DFT results

According to HSEsol, monoclinic Al1 Cs1 Mg1 P2 (space group C2/m, #12) has a computed energy band gap of 2.23 eV.
According to HSE12s, monoclinic Ag1 Ca2 S4 Sb1 (space group P2/m, #10) has a computed energy band gap of 1.73 eV.
According to HSE03, PuGa3 (space group Pm-3m) has a computed energy band gap of 0.00 eV. As measured, PuGa3 (P63/mmc) has a band gap of 0 eV (a metal, no gap).
According to HSEsol+SOC, rhombohedral Se1 Si1 Y2 (space group R-3m, #166) has a computed energy band gap of 0.00 eV.
According to hybrid DFT (HSE06), WMoO6 (space group R3m) (-0.5% biaxial strain in the (0001) plane) has a computed energy band gap of 3.33 eV.
According to PBEsol+SOC, BaRu3Cu2 (space group P6/mmm) has a computed energy band gap of 0.00 eV.
According to DFT-PBEsol, monoclinic Bi2O3 (under uniaxial strain of -1% in the [100] direction) has a computed energy band gap of 2.13 eV. Experimentally, unstrained Bi2O3 (P21/c) has a band gap of 2.9 eV.
At the LDA+SOC level, trigonal Fe2 In1 (space group P-3m1, #164) (fixed Fe2Al cell) shows a computed energy band gap of 0.00 eV.
According to DFT (LDA), TiS2 (space group C2/m) has a computed energy band gap of 0.29 eV. As measured, TiS2 (P-3m1) has a band gap of 0.3 eV (give or take 0.1, an indirect gap, at an unstated temperature, by angle-resolved photoemission, on a nearly stoichiometric sample).
According to MS0, CoPt3 (space group C2/m) (spins up-up-down) has a computed energy band gap of 0.00 eV.
At the hybrid DFT (HSE06) level, Ru3Pt (space group Imm2) (+4.5% shear strain between [100] and [010]) shows a computed energy band gap of 0.00 eV.
According to hybrid DFT (HSE06), monoclinic Cr2 N4 Nb1 Ti1 (space group P2/m, #10) (parallel spins) has a computed energy band gap of 0.00 eV.
According to M06-SX, hexagonal Al3 Re1 Si2 Zr3 (space group P-62m, #189) has a computed energy band gap of 0.00 eV.
According to DFT-PBEsol, tetragonal Ga5 Sc1 Ti4 (space group P4/mmm, #123) has a computed energy band gap of 0.00 eV.
According to DSH, triclinic C32H16B2Co2O8 (space group P-1, #2) has a computed energy band gap of 4.32 eV.
At the MS1 level, tetragonal As1 Ca1 Cu1 F1 (space group P4/nmm, #129) (under uniaxial strain of -1% in the [100] direction) shows a computed energy band gap of 0.00 eV.